DFT results

When AlGaScY2N5 (space group Cm, No. 8) ([100] axis strained uniaxially by -1.5%) is calculated with GGA-PBEsol, the lattice constant a is 10.25 Å, the b-axis length is 3.193 Å, the unit-cell parameter c is 7.957 Å, the mass density is 5.560 g/cm^3, the average nearest-neighbour interatomic distance is 2.105 Å and the min. Ga–1NN distance is 1.972 Å. We ran PBE+U on Cr3TlF10 (space group Fm-3m, No. 225) and found that its lattice constant a is 10.91 Å. We ran GGA-PBE on CuAl2-type chromium diantimonide (space group I4/mcm, No. 140) (ferromagnetic (001) sheets with alternating magnetization) and found that its lattice constant a is 6.574 Å, its unit-cell parameter c is 5.994 Å, its mass density is 7.576 g/cm^3 and its average nearest-neighbour interatomic distance is 2.897 Å. In the lab, CrSb2 (loellingite, Pnnm) shows a density of 7.24 g/cm³. When PbSc2SrO6 (space group P4/mmm, No. 123) (at 9 GPa) is calculated with GGA-PBEsol, the lattice constant a is 4.001 Å, the unit-cell parameter c is 8.031 Å, the mass density is 6.208 g/cm^3, the average nearest-neighbour interatomic distance is 2.162 Å, the min. Pb–1NN distance is 2.829 Å and the longest center-to-vertex distance in the Pb coordination polyhedron is 2.906 Å. We ran GGA-PBE on NiRuGdSi2 (space group I-4m2, No. 119) ([001] axis strained uniaxially by +1.5%) and found that its lattice constant a is 3.969 Å, its unit-cell parameter c is 10.22 Å, its mass density is 7.697 g/cm^3, its average nearest-neighbour interatomic distance is 2.507 Å, its min. Si–1NN distance is 2.364 Å and its longest center-to-vertex distance in the Si coordination polyhedron is 2.542 Å. We ran GGA-PBEsol on B8 aluminum monophosphide and found that its lattice constant a is 3.570 Å, its unit-cell parameter c is 5.758 Å, its mass density is 3.028 g/cm^3, its average nearest-neighbour interatomic distance is 2.514 Å, its min. P–1NN distance is 2.514 Å and its longest center-to-vertex distance in the P coordination polyhedron is 2.514 Å. Measurements on AlP (cubic, F-43m) find a density of 2.4 g/cm³ (300 K). We ran rev-vdW-DF2 on ordered WSe0.5Te1.5 (space group P3m1, No. 156) ((0001) plane strained biaxially by -1.6%) and found that its lattice constant a is 3.430 Å, its unit-cell parameter c is 13.97 Å, its mass density is 9.675 g/cm^3, its average nearest-neighbour interatomic distance is 2.672 Å, its min. Se–1NN distance is 2.561 Å and its longest center-to-vertex distance in the Se coordination polyhedron is 2.561 Å. When Fe2C (space group Pnnm) (-1.5% biaxial strain in the (100) plane) is calculated with GGA-PBEsol, the lattice constant a is 4.324 Å, the b-axis length is 4.572 Å, the unit-cell parameter c is 2.761 Å, the mass density is 7.524 g/cm^3, the average nearest-neighbour interatomic distance is 1.895 Å and the min. C–1NN distance is 1.895 Å. As measured, Fe2C (Pnnm) has a = 4.318 Å (nanostructure, quoted experiment, on the paper's own axes). As measured, unstrained Fe2C (phase not stated) has a density of 7.16 g/cm³ (X-ray density). When Ti3SrBa2O9 (space group P4/mmm, No. 123) ([001] axis strained uniaxially by +0.5%) is calculated with GGA-PBE, the lattice constant a is 3.987 Å, the unit-cell parameter c is 12.04 Å, the mass density is 5.640 g/cm^3, the average nearest-neighbour interatomic distance is 2.152 Å, the min. O–1NN distance is 1.954 Å and the longest center-to-vertex distance in the O coordination polyhedron is 2.036 Å. We ran GGA-PBEsol on β-cristobalite silicon(IV) oxide (space group Fd-3m, No. 227) ((111) plane strained biaxially by -1%) and found that its lattice constant a is 7.399 Å, its mass density is 1.971 g/cm^3, its average nearest-neighbour interatomic distance is 1.601 Å, its min. Si–1NN distance is 1.600 Å, its longest center-to-vertex distance in the Si coordination polyhedron is 1.608 Å and its ε⊥ (normal to the (111) plane) is 0.759 %. In experiments on unstrained SiO2 (high-cristobalite, Fd-3m), a = 7.13 Å. In experiments on unstrained SiO2 (β-cristobalite, Fd-3m), the density is 2.2 g/cm³ (high-temperature form). We ran r²SCAN on sodium magnesium trifluoride (NaMgF3) (space group Pnma, No. 62) and found that its lattice constant a is 5.483 Å, its b-axis length is 7.622 Å, its unit-cell parameter c is 5.319 Å, its mass density is 3.116 g/cm^3, its average nearest-neighbour interatomic distance is 2.039 Å and its min. Mg–1NN distance is 1.979 Å. In experiments on it, a = 5.481, b = 7.638, c = 5.332 Å (100 K, diffraction, on the paper's own axes) and the density is 3.06 g/cm³ (neighborite, calculated from lattice constants, X-ray cell). When ordered Cd0.5Hg0.5Te (space group P3m1, No. 156) (at 1 GPa) is calculated with LDA, the lattice constant a is 4.516 Å, the unit-cell parameter c is 7.411 Å, the mass density is 7.210 g/cm^3, the average nearest-neighbour interatomic distance is 2.768 Å, the min. Hg–1NN distance is 2.773 Å and the longest center-to-vertex distance in the Hg coordination polyhedron is 2.778 Å. When ordered Zr0.5Ti0.5N (space group P-6m2, No. 187) is calculated with r²SCAN, the lattice constant a is 3.069 Å, the unit-cell parameter c is 5.305 Å, the mass density is 6.412 g/cm^3, the average nearest-neighbour interatomic distance is 2.194 Å and the minimum Ti–neighbor distance d_min is 2.175 Å. When Ba3O2Se (space group I4/mmm, No. 139) is calculated with GGA-PBEsol, the lattice constant a is 4.287 Å, the unit-cell parameter c is 17.57 Å, the mass density is 5.381 g/cm^3 and the average nearest-neighbour interatomic distance is 2.700 Å. We ran r²SCAN on K3ClI2 (space group P-3m1, No. 164) ((11-20) plane strained biaxially by -1.2%) and found that its lattice constant a is 4.786 Å, its unit-cell parameter c is 11.71 Å, its mass density is 2.875 g/cm^3, its average nearest-neighbour interatomic distance is 3.329 Å, its min. K–1NN distance is 3.190 Å and its longest center-to-vertex distance in the K coordination polyhedron is 3.499 Å. We ran GGA-PBE on Cu3Ag3Sn2 (space group P4mm) and found that its lattice constant a is 3.338 Å, its unit-cell parameter c is 12.48 Å, its mass density is 8.974 g/cm^3, its average nearest-neighbour interatomic distance is 2.778 Å, its min. Cu–1NN distance is 2.724 Å and its longest center-to-vertex distance in the Cu coordination polyhedron is 3.338 Å.